DFT results

At the LDA+U+SOC level, CuCeSi (P6₃/mmc) shows an average DOS within approximately ±0.2 eV of the Fermi level of 2.768 states/eV per atom, a highest spin magnetic moment among all atomic sites of 0.472 μ_B and a highest atom-resolved orbital moment mL in absolute value of 0.322 μ_B. Experiment gives it an ordered moment of 1.25 μB (polycrystal, for Ce, 2.5 K, neutron powder diffraction).

At the DFT (r2SCAN) level, InPd₅ (P6̄2m) shows an average DOS within approximately ±0.2 eV of the Fermi level of 0.687 states/eV per atom, an orientationally averaged unscreened plasma frequency of 4.867 eV, an ωp (basal plane) of 5.146 eV, an intraband plasma energy for polarisation parallel to the c axis of 4.253 eV, a direction-averaged ρλ of 10.79 10⁻¹⁶ Ω m² and an ab-plane ρ × λ of 9.441 10⁻¹⁶ Ω m².

At the DFT (r2SCAN) level, ordered In₀.₅Al₀.₅Bi (R3m) shows an average DOS within approximately ±0.2 eV of the Fermi level of 0.034 states/eV per atom.

According to DFT (LDA), Mo₃HfN₄ (Pm3̄m) (in the HfTi₃N₄ lattice) has an average DOS within approximately ±0.2 eV of the Fermi level of 0.710 states/eV per atom.

At the WC level, GaAuNi₂ (P4/mmm) (+2.4% biaxial strain parallel to (001)) shows an average DOS within approximately ±0.2 eV of the Fermi level of 0.378 states/eV per atom, an avg. Fermi velocity vF of 2.675 10⁵ m/s, an energy relative to the unstrained structure of 7.182 meV per atom and an average in-plane stress (σxx + σyy)/2 (tensile > 0) of 3.574 GPa.

At the DFT (r2SCAN) level, InZn₂LaMg (I4̄m2) shows an average DOS within approximately ±0.2 eV of the Fermi level of 0.513 states/eV per atom, an orientationally averaged unscreened plasma frequency of 4.521 eV, an ωp (basal plane) of 4.466 eV, an intraband plasma energy for polarisation parallel to the c axis of 4.628 eV, a direction-averaged ρλ of 15.85 10⁻¹⁶ Ω m² and an ab-plane ρ × λ of 16.17 10⁻¹⁶ Ω m².

At the TM level, AlRuZr₄N₂ (P6̄m2) shows an average DOS within approximately ±0.2 eV of the Fermi level of 0.491 states/eV per atom.

According to AM05, RuTa₂Ti (Immm) has an average DOS within approximately ±0.2 eV of the Fermi level of 0.590 states/eV per atom and an avg. Fermi velocity vF of 5.083 10⁵ m/s.